DFT results

Task: estimate the r2SCANh result for ZnAl2O4 spinel (space group Fd-3m, cubic) (on the r2SCAN structure).
Answer: calculated smallest direct band-gap energy Eg,dir 5.73 eV

Q: What does r2SCAN0 give for CsSbSe2 (space group P21/c, monoclinic)?
A: The calculated smallest direct band-gap energy Eg,dir is 3.02 eV.

Q: What does DD-RSH-CAM with spin-orbit coupling give for Ga2Sn2S5 (space group Pna21, orthorhombic) (on the r2SCAN structure)?
A: The calculated smallest direct band-gap energy Eg,dir is 2.54 eV.

Task: estimate the HSE06 hybrid DFT result for NaSb (space group P21/c, monoclinic) (on the r2SCAN+rVV10 structure).
Answer: calculated smallest direct band-gap energy Eg,dir 1.11 eV
In experiments on it, the band gap is 0.82 eV.

Q: What does DFT-LDA give for BaSm2Ti4O12 (space group Pm, monoclinic) (remark: 4f levels left out)?
A: The calculated smallest direct band-gap energy Eg,dir is 2.29 eV.

Task: estimate the HISS result for RbCuZrSe3 (space group Cmcm, orthorhombic) (on the r2SCAN+rVV10 structure).
Answer: calculated smallest direct band-gap energy Eg,dir 1.32 eV
In the lab, it shows a band gap of 0.95 eV (diffuse reflectance).

Q: What does evGW0 give for AsSeI (space group P21/c) (on the r2SCAN+rVV10 structure)?
A: The calculated smallest direct band-gap energy Eg,dir is 2.42 eV.

Q: What does HSE06 hybrid DFT give for karrooite (MgTi2O5) (space group Cmcm) (on the r2SCAN structure)?
A: The calculated smallest direct band-gap energy Eg,dir is 4.54 eV.
Experiment gives it a band gap of 3.4 eV (pseudobrookite).

Task: estimate the B3LYP result for KSb5S8 (space group Pc, monoclinic) (remark: it relaxed far from the starting structure).
Answer: calculated smallest direct band-gap energy Eg,dir 2.92 eV
As measured, KSb5S8 (Pc) has an optical gap of 1.82 eV (crystalline).

Task: estimate the PBE+D3 result for K2CuNbS4 (space group Fddd, orthorhombic).
Answer: calculated smallest direct band-gap energy Eg,dir 2.18 eV

Task: estimate the revPBE result for NaOsO3 (space group Pnma, orthorhombic).
Answer: calculated smallest direct band-gap energy Eg,dir 0.25 eV
Experimentally, it has a band gap of 0.1 eV (extrapolated to 0 K, by optical conductivity).

Q: What does DD-RSH-CAM with spin-orbit coupling give for Ca2Ge (space group Pnma) (on the r2SCAN structure)?
A: The calculated smallest direct band-gap energy Eg,dir is 0.68 eV.

Task: estimate the HSE06+D3 result for WOF4 (space group P-1) (remark: D3 may have made this false).
Answer: calculated smallest direct band-gap energy Eg,dir 6.41 eV

Q: What does HSE06 hybrid DFT give for Li2SO4·H2O (space group P21, monoclinic) (on the r2SCAN structure)?
A: The calculated smallest direct band-gap energy Eg,dir is 7.70 eV.

Task: estimate the HSEsol result for CdP4 (space group P21/c, monoclinic).
Answer: calculated smallest direct band-gap energy Eg,dir 1.00 eV
In experiments on it, the band gap is 0.91 eV.

Q: What does HSE06 hybrid DFT give for PtSe2 (space group P-3m1) (remark: it relaxed far from the starting structure)?
A: The calculated smallest direct band-gap energy Eg,dir is 1.78 eV.